Crystal & Symmetry & System & Method & Remark & Result & experimental value \\
\hline
Sr2AuP & Fm-3m & - & PET-OMAD-S (machine-learned potential) & - & lowest optical-branch frequency at the BZ center (negative for an imaginary mode) 75.11 1/cm & - \\
AgGaGeSe4 & I-4 & +1.2% uniaxial strain parallel to [100] & r2SCAN & - & average volume per atom 25.6 A^3/atom & - \\
AgSbS2 & Pnma & - & BEEF-vdW & - & average volume per atom 25.3 A^3/atom & AgSbS2 (C2/c): volume 23.17 Å³/atom (diffraction) \\
Hf2CS & R3m & - & LDA & - & E_f -1.52 eV per atom & - \\
AcScSeO6 & P312 & using the AcScTeO6 cell parameters & r2SCAN & without LO-TO splitting & highest optical phonon frequency at Γ 648 1/cm & - \\
C2BrNO & P-1 & P = 3 GPa & HSE06+D3 & - & computed direct gap Eg,dir 3.883 eV & - \\
Ba2NiCuAs2 & P-6m2 & - & r2SCAN & - & density of states within about 0.2 eV of the Fermi energy 0.515 states/eV per atom; Drude ħω_p (rms average over x, y and z) 2.922 eV; free-carrier plasma energy in the ab plane 3.576 eV; directionally averaged resistivity–mean free path product 31.49 10⁻¹⁶ Ω m²; basal-plane ρλ 21.03 10⁻¹⁶ Ω m² & - \\
Si6C4SnGe & Cm & - & optPBE-vdW & - & E_f 0.48 eV per atom & - \\
rock-salt GaN & Fm-3m & -2% uniaxial strain along [001] & PBEsol & - & average volume per atom 9.3 A^3/atom & unstrained GaN (P63mc): volume 11.52 Å³/atom (diffraction) \\
Na3MnH6 & R-3 & (11-20) plane strained biaxially by -1.2% & r2SCAN & without LO-TO splitting & highest optical phonon frequency at Γ 1800 1/cm & - \\
TiPtAuLi & I-4m2 & - & r2SCAN & without LO-TO splitting & highest optical phonon frequency at Γ 393 1/cm & - \\
In3BSbAs3 & R3m & - & PET-OMat-S (machine-learned potential) & - & E_f 0.02 eV per atom & - \\